First-principles data

wurtzite AlN [P63mc], +2% uniaxial strain along [11-20] by MEAM (force field) → volume per atom 10.5 Å³/atom; vs experimental value: unstrained AlN (P63mc): volume 10.43 Å³/atom (diffraction)
tetragonal V2O2Se [I41md], 3 GPa by rSCAN (remark: doubtful) → volume per atom 14.8 Å³/atom
α-cristobalite SiO2 [P41212] by r²SCAN → volume per atom 14.3 Å³/atom; vs experimental value: volume 14.36 Å³/atom (301 K, diffraction)
Au3AgSb [P2/m] by PET-OMat-S (machine-learned potential) → volume per atom 21.4 Å³/atom
cubic ruthenium oxide RuO2 [Pa-3], 6 GPa by MACE-MPA-0 (machine-learned potential) → volume per atom 9.8 Å³/atom; vs experimental value: RuO2 (P42/mnm) at ambient pressure: volume 10.46 Å³/atom (diffraction)
trigonal cobalt nickel silicide Co2NiSi6 [P-3m1] by GGA-PBE → volume per atom 12.9 Å³/atom
tetragonal Fe [I4/mmm], ε_biax = +2.4% in the (001) plane by r²SCAN → volume per atom 11.8 Å³/atom; vs experimental value: unstrained Fe (Im-3m): volume 11.73 Å³/atom (diffraction)
zinc-blende GaAs [F-43m], -2% biaxial strain in the (001) plane by r²SCAN → volume per atom 22.2 Å³/atom; vs experimental value: unstrained GaAs (F-43m): volume 22.59 Å³/atom (diffraction)
B2 CsI by GGA-PBE → volume per atom 47.6 Å³/atom; vs experimental value: volume 47.62 Å³/atom (diffraction)
rock-salt HgTe [Fm-3m] by PET-OMat-S (machine-learned potential) → volume per atom 29.1 Å³/atom; vs experimental value: HgTe (F-43m): volume 33.50 Å³/atom (diffraction)
SiGe [Cm], +3% uniaxial strain along [100] by GFN1-xTB (tight binding) → volume per atom 23.5 Å³/atom
orthorhombic Hf2Ti3SiCN3 [Imm2], 1.5 GPa by GGA-PBE → volume per atom 12.8 Å³/atom
tetragonal SrRuO3 [I4/mcm], ε_biax = -0.8% in the (001) plane by GGA-PBE → volume per atom 12.3 Å³/atom; vs experimental value: unstrained SrRuO3 (Pnma): volume 12.08 Å³/atom (diffraction)
tetragonal scandium aluminum oxide ScAlO3 [I4/mcm] by rigid-ion Morse (force field) → volume per atom 9.9 Å³/atom; vs experimental value: ScAlO3 (Pnma): volume 9.30 Å³/atom (293 K, diffraction)
trigonal InAlAsP [P3m1] by GGA-PBE → volume per atom 24.9 Å³/atom
La3Ag3Si2Ge [P-6], +1% biaxial strain in the (0001) plane by GGA-PBEsol → volume per atom 22.3 Å³/atom